Calculated properties

We ran HSE06 on gadolinium aluminate perovskite in Pnma and found that its E_form is -3.40 eV per atom. As measured, it has a formation enthalpy of -1785 kJ/mol (perovskite, 298 K).

We ran HSE06+D3 on orthorhombic PrLuSe3 (praseodymium lutetium selenide) in Cmcm (remark: 4f levels left out) and found that its calculated Eg^dir is 1.52 eV.

When hexagonal holmium diboride in P6/mmm is calculated with HSE06+D3, the average volume per atom is 11.4 Å^3/atom. In the lab, HoB2 (P6/mmm) shows a volume of 11.85 Å³/atom (diffraction).

We ran SCAN on SrIn2As2 in P63/mmc and found that its effective isotropic shear modulus μ is 32.1 GPa, its isotropic modulus of elasticity E is 79.7 GPa, its polycrystalline Poisson's ratio ν is 0.241, its elastic stiffness constant C11 is 95.7 GPa, its elastic stiffness constant C12 is 29.3 GPa and its elastic stiffness constant C13 is 28.4 GPa.

We ran r2SCAN-L on full-Heusler TiRu2Ge and found that its average volume per atom is 13.9 Å^3/atom.

When cubic GaNb4S8 (gallium niobium sulfide) in F-43m is calculated with RPBE, the lattice constant a is 10.171 angstrom. In the lab, it shows a = 10.02 Å (X-ray diffraction).

We ran PBE on cubic perovskite calcium zirconate and found that its calculated Eg^dir is 3.64 eV.

When Pd2Al in Pnma is calculated with HSE06+D3, the lattice constant a is 5.334 angstrom, the cell length b is 3.999 angstrom and the c-axis lattice parameter is 7.678 angstrom.

We ran B3LYP on monoclinic sodium trihydrogen selenite in P21/c and found that its lattice constant a is 5.865 angstrom, its cell length b is 5.221 angstrom, its c-axis lattice parameter is 11.715 angstrom and its lattice angle β is 117.83 deg.

When tetragonal rutile tin dioxide is calculated with LDA (remark: without LO-TO splitting), the highest Γ-point phonon frequency is 755 1/cm. Measurements on it find a highest zone-centre phonon of 773 cm⁻¹ (rutile (cassiterite), Raman).

When rhombohedral Na3Li(SO4)2·6H2O in R3c is calculated with PBE+D3, the effective isotropic shear modulus μ is 16.2 GPa, the isotropic modulus of elasticity E is 41.9 GPa, the polycrystalline Poisson's ratio ν is 0.291, the elastic stiffness constant C11 is 57.0 GPa, the elastic stiffness constant C12 is 23.1 GPa and the elastic stiffness constant C13 is 20.9 GPa.

When cubic zinc chromite in Fd-3m is calculated with vdW-DF3-opt2, the elastic stiffness constant C33 is 258 GPa, the elastic stiffness constant C44 is 70.6 GPa and the elastic stiffness constant C66 is 70.6 GPa.